First-principles data

At the HSE06 level, γ-GaSe in R3m shows a calculated largest spacing between adjacent energy levels near the Fermi level of 1.846 eV and a calculated energy of the lowest unoccupied state relative to the highest occupied state of 1.846 eV. Experimentally, GaSe (R3m) has a band gap of 2.0 eV. According to WC, CrPd2Au6(010) in C2/m (4.0 Å thick layer) (remark: not the ground state) has a work function Φ of 5.03 eV. According to PBEsol, NbMo3C2N2 in P-6m2 has an electronic DOS in a window of about ±0.4 eV centered on the Fermi energy of 0.262 states/eV per atom. At the r2SCAN level, RuCo2GeSi2 in P4mm (remark: doubtful) shows an E_form of -0.27 eV atom⁻¹.